First-principles data

compound  symmetry  case  method  remark  result  expt.
tetragonal MgBeSi₂As₄  I4̄, No. 82  -  CAM-B3LYP  -  calculated largest gap near EF 4.485 eV; calculated E_LUMO − E_HOMO 4.485 eV  -
monoclinic KHgC₃N₃S₃  P2₁/m, No. 11  -  r²SCAN+D4+SOC  -  calculated largest gap near EF 2.377 eV; calculated E_LUMO − E_HOMO 2.377 eV  -
rhombohedral KNa₂AsI₆  R3, No. 146  substitutional Zn impurity at the As site, 1/4 substitution  LC-ωPBE  doubtful  calculated largest gap near EF 4.379 eV  -
orthorhombic Y₄S₃O₄  Amm2, No. 38  neutral Y vacancy (site 1 of 3), 33-atom host supercell  HSE06  -  calculated largest gap near EF 1.622 eV; calculated E_LUMO − E_HOMO 0.000 eV; net spin magnetisation per cell 3 μB; largest on-site spin moment 0.591 μB  -
triclinic Na₂B₂Se₇  P1̄, No. 2  -  PBEsol  -  calculated largest gap near EF 1.469 eV; calculated E_LUMO − E_HOMO 1.469 eV  -
rhombohedral PbBrI  R3̄m, No. 166  -  DD-PBE0  -  calculated largest gap near EF 3.149 eV; calculated E_LUMO − E_HOMO 3.149 eV  -
trigonal InGa₃Se₂S₂  P3̄m1, No. 164  -  r²SCAN+rVV10  -  calculated largest gap near EF 1.427 eV; calculated E_LUMO − E_HOMO 1.427 eV  -
monoclinic Li₄Ca₂MgSi₂N₆  C2/m, No. 12  substitutional Bi impurity at the Si site, 1/4 substitution  SCAN0  doubtful  calculated largest gap near EF 2.492 eV  -
tetragonal MgZn₂SSe₂  I4̄m2, No. 119  neutral Se vacancy, 54-atom host supercell  DD-r²SCANH  -  calculated largest gap near EF 2.539 eV; calculated E_LUMO − E_HOMO 2.539 eV  -
monoclinic Cs₂CaSe₂  C2/c, No. 15  neutral Ca vacancy, 30-atom host supercell  HSE06  -  calculated largest gap near EF 3.071 eV; calculated E_LUMO − E_HOMO 0.035 eV; largest on-site spin moment 0.367 μB  -
trigonal LiLuTe₂  P3̄m1, No. 164  neutral Te vacancy, 36-atom host supercell  HISS  doubtful: the run may have ended in a false, metastable or unconverged electronic or spin state  calculated largest gap near EF 1.506 eV; net spin magnetisation per cell 0.000 μB; largest on-site spin moment 0.026 μB  -
Li2BaNb2O7  I4/mmm  -  PBEsol  -  calculated largest gap near EF 1.611 eV; calculated E_LUMO − E_HOMO 1.611 eV  -
tetragonal Ca₄BiTe₂Br  I4/mmm, No. 139  substitutional Se impurity at the Te site, 1/10 substitution  r²SCAN+D4  -  calculated largest gap near EF 1.401 eV; calculated E_LUMO − E_HOMO 1.401 eV  -
Cu2InAlO4  Pmma  Pb substituting for Cu (site 1 of 2), 1 in 8  HSE06  doubtful: a missing or small moment may come from starting with too little spin, or none  calculated largest gap near EF 1.102 eV; calculated E_LUMO − E_HOMO 0.000 eV  -
monoclinic NiC₂N₂S₂  C2/m, No. 12  neutral C interstitial, 42-atom host supercell  HSE06  -  calculated largest gap near EF 1.537 eV; calculated E_LUMO − E_HOMO 1.537 eV; net spin magnetisation per cell 10 μB; largest on-site spin moment 1.568 μB  undoped NiC2N2S2 (C2/m): band gap 2.5 eV (powder, diffuse reflectance)
HfTe5  -  neutral Te vacancy (site 3 of 5) in a sheet, 30-atom cell  HISS  -  calculated largest gap near EF 1.141 eV; calculated E_LUMO − E_HOMO 1.141 eV  -